## trigonal MgS (magnesium sulphide) in P3m1
DFT-r2SCAN results
remark: without LO-TO splitting
highest phonon wavenumber at q = 0 (without LO–TO splitting): 416 cm⁻¹
measured: MgS (Fm-3m): highest zone-centre phonon 240 cm⁻¹ (infrared spectroscopy)

## orthorhombic intermetallic WPt in Amm2
DFT-HSE06 results
remark: without LO-TO splitting
highest phonon wavenumber at q = 0 (without LO–TO splitting): 197 cm⁻¹

## orthorhombic ordered Zn0.4Cd0.6S0.2Se0.8 in Imm2, +1.5% biaxial strain in the (001) plane
vdW-DF2 results
remark: without LO-TO splitting
highest phonon wavenumber at q = 0 (without LO–TO splitting): 255 cm⁻¹

## rhombohedral Zn2KBSe3Cl2 in R32
DFT-PBEsol results
remark: without LO-TO splitting
highest phonon wavenumber at q = 0 (without LO–TO splitting): 748 cm⁻¹

## CaNiZnAl2 in I4mm
DFT-HSE06 results
remark: without LO-TO splitting
highest phonon wavenumber at q = 0 (without LO–TO splitting): 313 cm⁻¹

## tetragonal intermetallic HfZrIn in P4/nmm
DFT-r2SCAN results
remark: without LO-TO splitting
highest phonon wavenumber at q = 0 (without LO–TO splitting): 179 cm⁻¹

## LiNO3 in R-3c
DFT-HSE06 results
remark: without LO-TO splitting
highest phonon wavenumber at q = 0 (without LO–TO splitting): 1467 cm⁻¹
measured: highest zone-centre phonon 1385 cm⁻¹ (single crystal, polarized Raman spectroscopy)

## rhombohedral Cr2Se3 (dichromium triselenide) in R-3c
DFT-r2SCAN results
remark: without LO-TO splitting
highest phonon wavenumber at q = 0 (without LO–TO splitting): 275 cm⁻¹

## orthorhombic Ga4PNSb2 in Amm2
DFT-PBEsol results
remark: without LO-TO splitting
highest phonon wavenumber at q = 0 (without LO–TO splitting): 466 cm⁻¹

## TiTaGe in Pmmn
PET-OMAD-S (machine-learned potential) results
remark: without LO-TO splitting
highest phonon wavenumber at q = 0 (without LO–TO splitting): 262 cm⁻¹

## KScGeBr3Cl3 in P1
DFT-r2SCAN results
remark: without LO-TO splitting
highest phonon wavenumber at q = 0 (without LO–TO splitting): 298 cm⁻¹

## Cs3O4F in I4/mmm, on the lattice of Rb3O4F
DFT-PBEsol results
remark: without LO-TO splitting
highest phonon wavenumber at q = 0 (without LO–TO splitting): 1203 cm⁻¹

## orthorhombic intermetallic AuSn2 in Pnnm, +3% biaxial strain in the (010) plane
PET-OMat-S (machine-learned potential) results
remark: doubtful: it relaxed to a cell whose proportions differ from the given one's by over 8%; without LO-TO splitting
highest phonon wavenumber at q = 0 (without LO–TO splitting): 140 cm⁻¹

## orthorhombic intermetallic InAu2Bi in Pmmn
DFT-PBEsol results
remark: without LO-TO splitting
highest phonon wavenumber at q = 0 (without LO–TO splitting): 172 cm⁻¹

## tetragonal intermetallic Ti4WRu3 in P4/mmm, on the lattice of Ti4WCo3
DFT-HSE06 results
remark: without LO-TO splitting
highest phonon wavenumber at q = 0 (without LO–TO splitting): 434 cm⁻¹

## tetragonal hafnium niobium nitride (HfNb2N) in P4/nmm
PET-OMat-S (machine-learned potential) results
remark: without LO-TO splitting
highest phonon wavenumber at q = 0 (without LO–TO splitting): 518 cm⁻¹

## rhombohedral zinc indium fluoride (ZnInF6) in R-3
PET-MAD-S 1.6 (machine-learned potential) results
remark: without LO-TO splitting
highest phonon wavenumber at q = 0 (without LO–TO splitting): 529 cm⁻¹

## TlScCdF6 in P312, on the lattice of CsScCdF6
DFT-HSE06 results
remark: without LO-TO splitting
highest phonon wavenumber at q = 0 (without LO–TO splitting): 470 cm⁻¹

## tetragonal intermetallic NbRh2Al3 in P4/mmm, +1% biaxial strain in the (001) plane
DFT-r2SCAN results
remark: without LO-TO splitting
highest phonon wavenumber at q = 0 (without LO–TO splitting): 395 cm⁻¹

## Ge3S2Se4 in P-3m1
rVV10 results
remark: without LO-TO splitting
highest phonon wavenumber at q = 0 (without LO–TO splitting): 329 cm⁻¹

## tetragonal intermetallic LaCuAl3 in I4mm
DFT-PBEsol results
remark: without LO-TO splitting
highest phonon wavenumber at q = 0 (without LO–TO splitting): 334 cm⁻¹

## orthorhombic rubidium lithium bismuth antimonide (Rb4Li2BiSb) in Amm2, +3% uniaxial strain along [001]
DFT-r2SCAN results
remark: without LO-TO splitting
highest phonon wavenumber at q = 0 (without LO–TO splitting): 415 cm⁻¹

## PtPdTe4 in P21/c
rVV10 results
remark: without LO-TO splitting
highest phonon wavenumber at q = 0 (without LO–TO splitting): 145 cm⁻¹

## monoclinic InBiSb2Se6 in Cm
r2SCAN+D3(BJ) results
remark: without LO-TO splitting
highest phonon wavenumber at q = 0 (without LO–TO splitting): 209 cm⁻¹